First-principles data

We ran rigid-ion Morse (force field) on Ba2MnO3 in C2/c (remark: not the ground state) and found that its average volume per atom is 18.3 Å^3/atom. When Ba2MnO3 (Cc) is measured, the volume is 17.88 Å³/atom (diffraction).